First-principles data

tetragonal ZnTiZr₂N (P4/mmm)
functional: DFT-r2SCAN
remark: metallic, and in good metals electrons carry most of the heat
B/G: 1.82
speed of sound (longitudinal): 6.48 km/s
shear wave velocity: 3.65 km/s
average speed of sound: 4.06 km/s
T_Debye: 477 K
κph,min: 1.2 W/(m·K)

monoclinic Dy₂OS₂ (P2₁/c)
functional: DFT-r2SCAN
B/G: 2.09
speed of sound (longitudinal): 4.83 km/s
shear wave velocity: 2.61 km/s
average speed of sound: 2.91 km/s
T_Debye: 324 K
κph,min: 0.78 W/(m·K)

Ca3Ga2Al4 (C2/m)
functional: DFT-r2SCAN
remark: metallic, and in good metals electrons carry most of the heat
B/G: 1.31
speed of sound (longitudinal): 5.83 km/s
shear wave velocity: 3.58 km/s
average speed of sound: 3.95 km/s
T_Debye: 416 K
κph,min: 0.90 W/(m·K)

tetragonal RhLaSb (I4₁md)
functional: r2SCAN+rVV10
remark: metallic, and in good metals electrons carry most of the heat
B/G: 3.57
speed of sound (longitudinal): 4.13 km/s
shear wave velocity: 1.87 km/s
average speed of sound: 2.10 km/s
T_Debye: 215 K
κph,min: 0.51 W/(m·K)
experiment: RhLaSb (orthorhombic TiNiSi-type, Pnma): Debye temperature 252 K (calorimetric, heat capacity)

Mg4Pd2PtAu (R-3m)
functional: DFT-r2SCAN
remark: metallic, and in good metals electrons carry most of the heat
B/G: 3.98
speed of sound (longitudinal): 3.98 km/s
shear wave velocity: 1.73 km/s
average speed of sound: 1.95 km/s
T_Debye: 230 K
κph,min: 0.65 W/(m·K)

trigonal IrBaSbO₆ (P312)
functional: DFT-r2SCAN
B/G: 2.52
speed of sound (longitudinal): 4.76 km/s
shear wave velocity: 2.42 km/s
average speed of sound: 2.72 km/s
T_Debye: 324 K
κph,min: 0.86 W/(m·K)

CuZnRuO4 (Imma)
functional: DFT-r2SCAN
B/G: 3.26
speed of sound (longitudinal): 6.11 km/s
shear wave velocity: 2.85 km/s
average speed of sound: 3.21 km/s
T_Debye: 431 K
κph,min: 1.3 W/(m·K)

monoclinic KHgS₃C₃N₃ (P2₁/m)
functional: DFT-r2SCAN
B/G: 2.40
speed of sound (longitudinal): 2.56 km/s
shear wave velocity: 1.33 km/s
average speed of sound: 1.48 km/s
T_Debye: 160 K
κph,min: 0.38 W/(m·K)

orthorhombic Sn₃Pt₂Sr₃ (Cmcm)
functional: DFT-r2SCAN
remark: metallic, and in good metals electrons carry most of the heat
B/G: 2.26
speed of sound (longitudinal): 3.37 km/s
shear wave velocity: 1.78 km/s
average speed of sound: 1.99 km/s
T_Debye: 197 K
κph,min: 0.43 W/(m·K)

orthorhombic PtGd (Pnma)
functional: DFT-r2SCAN
remark: metallic, and in good metals electrons carry most of the heat
B/G: 3.28
speed of sound (longitudinal): 3.42 km/s
shear wave velocity: 1.59 km/s
average speed of sound: 1.80 km/s
T_Debye: 189 K
κph,min: 0.46 W/(m·K)

monoclinic MoLaO₄F (C2/m)
functional: DFT-r2SCAN
B/G: 3.84
speed of sound (longitudinal): 4.58 km/s
shear wave velocity: 2.01 km/s
average speed of sound: 2.27 km/s
T_Debye: 255 K
κph,min: 0.68 W/(m·K)

HfTa4Nb5 (P4/mmm)
functional: DFT-r2SCAN
remark: metallic, and in good metals electrons carry most of the heat
B/G: 3.82
speed of sound (longitudinal): 4.35 km/s
shear wave velocity: 1.92 km/s
average speed of sound: 2.16 km/s
T_Debye: 244 K
κph,min: 0.65 W/(m·K)